Computed values

According to PET-OMat-S (machine-learned potential), the Mn-Pt-Ni compound Mn2PtNi5 (Pmmm) has a cell volume per atom of 12 Å³ per atom. According to PET-OMat-S (machine-learned potential), sodium lithium chloride (NaLiCl2) (R-3m) has an E_form of -1.9 eV/atom. At the GGA-PBEsol level, Ti2ZrNbGe2Si6 (C222) shows a cell volume per atom of 15 Å³ per atom. According to PBE+D3(BJ), S2Sb2Te (I4/mmm) has an E_form of -0.1 eV/atom. At the r²SCAN level, AuBiS2 (P-6m2) shows an E_form of -0.2 eV/atom. At the GGA-PBEsol level, manganese iron indium oxide (MnFeIn4O8) (F-43m) (remark: not the ground state) shows a largest atomic spin magnetic moment of 4.387 μ_B. At the GGA-PBEsol level, aluminum scandium indium nitride (AlSc4InN6) (C2/m) shows a theoretical density of 5.113 g/cc, a mean nearest-neighbour distance of 2.162 Å, a length of lattice vector a of 5.468 Å, a unit-cell parameter b of 9.368 Å, a c of 5.459 Å and a conventional unit-cell parameter β of 109.6 deg. At the revTPSS level, indium aluminum antimonide (In2Al3Sb5) (R3m) shows a calculated lowest direct bandgap of 0.826 eV. At the r²SCAN level, titanium niobium nitride (TiNbN2) (P2/m) shows a D(E) averaged from about 0.4 eV below to about 0.4 eV above EF of 0.420 states/eV per atom. At the GGA-PBE level, the Sr-Hf-Ni-Ga compound SrHfNi2Ga2 (Imm2) (P = 0.5 GPa) shows a cell volume per atom of 19 Å³ per atom. According to MACE-MPA-0+D3(BJ) (machine-learned potential), aluminum gallium selenide (Al3GaSe6) (R3) has a bulk modulus K of 77 GPa. At the GGA-PBE level, scandium indium nitride (Sc4In3N7) (R-3m) ((0001)-plane biaxial strain: +1%) shows a length of lattice vector a of 3.292 Å, a c of 55.03 Å, a theoretical density of 6.003 g/cc, a mean nearest-neighbour distance of 2.292 Å, a minimum distance from In to its nearest neighbors of 2.341 Å and a distance from indium to the furthest atom in its first coordination sphere of 2.347 Å. At the MACE-MPA-0+D3(BJ) (machine-learned potential) level, rutile hafnium oxide (P42/mnm) shows a cell volume per atom of 13 Å³ per atom. In the lab, HfO2 (P21/c) shows a volume of 11.53 Å³/atom (diffraction). At the PBE0 level, 1T-tin diselenide (P-3m1) (+2.4% (0001) biaxial strain, out-of-plane dimension fixed) shows a calculated VBM–CBM gap of 1.5 eV. Experimentally, unstrained SnSe2 (trigonal, P-3m1) has a band gap of 0.97 eV. According to SevenNet-0 (machine-learned potential), CSi15 (Amm2) has a cell volume per atom of 19 Å³ per atom. At the LDA (VWN) level, ClPRb4 (P-6m2) shows a D(E) averaged from about 0.2 eV below to about 0.2 eV above EF of 0.063 states/eV per atom.